DFT results

When Ag₈Hg₃PdGe₄Te₈S₈ [C2] is calculated with r2SCAN+rVV10, the mean atomic volume is 26 Å³ per atom.
We ran HSEsol on Li₂BaBi₂ [I4/mmm] and found that its mean atomic volume is 28 Å³ per atom.
We ran r²SCAN on URuGa₅ [P4/mmm] and found that its mean atomic volume is 18 Å³ per atom.
When NdFe3(BO3)4 [R32] is calculated with r2SCAN+U, the mean atomic volume is 10 Å³ per atom. Experiment gives it a volume of 10.07 Å³/atom (diffraction).
We ran r²SCAN on KLiSmTaO₅ [P4/nmm] and found that its mean atomic volume is 14 Å³ per atom.
When Li2MgSiSe4 [Pmn21] is calculated with r²SCAN, the mean atomic volume is 24 Å³ per atom.
We ran revTPSS on Mo8Ga41 [R-3] and found that its mean atomic volume is 17 Å³ per atom. Measurements on Mo8Ga41 (R-3) find a volume of 17.43 Å³/atom (300 K, diffraction).
When LaI₂F [P6₃/mmc] is calculated with r2SCAN+rVV10, the mean atomic volume is 31 Å³ per atom.
We ran r²SCAN on WIr₃₁ [Pm3̄m] and found that its mean atomic volume is 14 Å³ per atom.
We ran r²SCAN on ordered Ba₀.₂Sr₀.₈O [R3̄m] and found that its mean atomic volume is 18 Å³ per atom.
When SrAl₄O₇ [C2/c] is calculated with r2SCAN+rVV10, the mean atomic volume is 13 Å³ per atom. Experimentally, it has a volume of 13.03 Å³/atom (diffraction).
We ran r²SCAN on Nb₃Al₂N [P4₁32] and found that its mean atomic volume is 15 Å³ per atom.